First-principles data

HSE predicts that LuBi3O6 [R-3] has a calculated lowest direct bandgap of 3.55 eV and a calculated band gap in the presence of spin-orbit coupling of 3.10 eV. HSE predicts that ScP3O9 [Cc] has a calculated lowest direct bandgap of 7.41 eV. HSE predicts that AgVP2Te6 [P1] has a calculated lowest direct bandgap of 1.16 eV. r²SCAN predicts that Föppl-structure Li2O2 has a calculated lowest direct bandgap of 2.83 eV. Experiment gives it an optical gap of 3.0 eV (powder, 295 K, UV/Vis diffuse reflectance). HSE gives ordered ZnSe0.75S0.25 [P-43m] a calculated lowest direct bandgap of 2.51 eV, a calculated band gap in the presence of spin-orbit coupling of 2.39 eV, a density ρ of 4.93 g/cc and a formation energy with respect to competing phases of 8 meV atom⁻¹. HSE gives YSc5N6 [C2/m] a calculated lowest direct bandgap of 1.85 eV. r²SCAN predicts that K2NaFeO3 [Cmme] has a calculated lowest direct bandgap of 2.67 eV. HSE06+D3 predicts that AgCuCdSiS4 [I-4] has a calculated lowest direct bandgap of 2.28 eV, a calculated band gap in the presence of spin-orbit coupling of 2.27 eV, a density ρ of 4.58 g/cc and a formation energy with respect to competing phases of 11 meV atom⁻¹. HSE gives Li3Nd2(BO3)3 [P21/c] (remark: 4f levels left out) a calculated lowest direct bandgap of 6.50 eV. r²SCAN predicts that Ag2BeSnTe4 [I-4] has a calculated lowest direct bandgap of 0.73 eV. HSE gives MgAl2Se4 [I-4] a calculated lowest direct bandgap of 3.78 eV and a calculated band gap in the presence of spin-orbit coupling of 3.65 eV. r2SCANh gives CdGaSbTe [R3m] a calculated lowest direct bandgap of 0.73 eV, a density ρ of 5.67 g/cc and a formation energy with respect to competing phases of 47 meV atom⁻¹. HSE predicts that icosahedral boron arsenide (B6As) has a calculated lowest direct bandgap of 3.54 eV and a calculated band gap in the presence of spin-orbit coupling of 3.39 eV. When B6As (R-3m) is measured, the band gap is 3.47 eV. When B6As (R-3m) is measured, the smallest direct gap is 3.46 eV (film, room-temperature spectroscopic ellipsometry). HSE gives Bi2SeS2 [R3m] a calculated lowest direct bandgap of 1.13 eV. HSEsol predicts that BaV2O6 [C222] has a calculated lowest direct bandgap of 4.55 eV, a density ρ of 4.04 g/cc and a formation energy with respect to competing phases of -10 meV atom⁻¹. HSE gives Li2TeO4 [P4122] a calculated lowest direct bandgap of 4.47 eV. HSE gives Na3TlAg2O6 [C2/m] a calculated lowest direct bandgap of 2.29 eV. HSE gives K2Y4Cu4Se9 [C2/m] a calculated lowest direct bandgap of 1.75 eV. HSE predicts that CuCrAs2S6 [P-31c] has a calculated lowest direct bandgap of 1.67 eV. HSE gives wurtzite GaN [P63mc] a calculated lowest direct bandgap of 3.16 eV and a calculated band gap in the presence of spin-orbit coupling of 3.16 eV. When it is measured, the band gap is 3.3 eV (298 K) and the band gap is 3.42 eV (wurtzite). HSE gives NaV3O7 [Pmmn] a calculated lowest direct bandgap of 1.64 eV. HSE gives Na6CdCl8 [Fm-3m] a calculated lowest direct bandgap of 5.62 eV. HSE predicts that Ge2Te3 [C2/m] has a calculated lowest direct bandgap of 1.33 eV and a calculated band gap in the presence of spin-orbit coupling of 1.12 eV. HSE predicts that double perovskite Ba2LuSbO6 has a calculated lowest direct bandgap of 5.41 eV and a calculated band gap in the presence of spin-orbit coupling of 5.41 eV. HSE gives KCuZnTe2 [Pnma] a calculated lowest direct bandgap of 1.49 eV and a calculated band gap in the presence of spin-orbit coupling of 1.34 eV. PBE0 gives BaSr2O3 [P-3m1] a calculated lowest direct bandgap of 4.90 eV, a calculated band gap in the presence of spin-orbit coupling of 4.85 eV, a density ρ of 5.42 g/cc and a formation energy with respect to competing phases of 20 meV atom⁻¹. HSE gives RbYBr4 [C2/c] a calculated lowest direct bandgap of 5.21 eV. HSE predicts that orthorhombic Bi2Se3 [Pnma] has a calculated lowest direct bandgap of 1.53 eV. In experiments on Bi2Se3 (trigonal layered, R-3m), the band gap is 0.2 eV (optical measurement). HSE gives Er2CI2 [P-3m1] (remark: 4f levels left out) a calculated lowest direct bandgap of 1.63 eV. HSE predicts that CuCd2GaTe4 [I-42m] has a calculated lowest direct bandgap of 1.34 eV. HSE predicts that ordered ZnSn0.5Ge0.5P2 [I-4] has a calculated lowest direct bandgap of 1.99 eV, a calculated band gap in the presence of spin-orbit coupling of 1.88 eV, a density ρ of 4.32 g/cc and a formation energy with respect to competing phases of 7 meV atom⁻¹. HSE predicts that NaInO2 [R-3m] has a calculated lowest direct bandgap of 3.67 eV. In the lab, it shows a band gap of 3.9 eV (rhombohedral delafossite, powder, diffuse reflectance spectroscopy).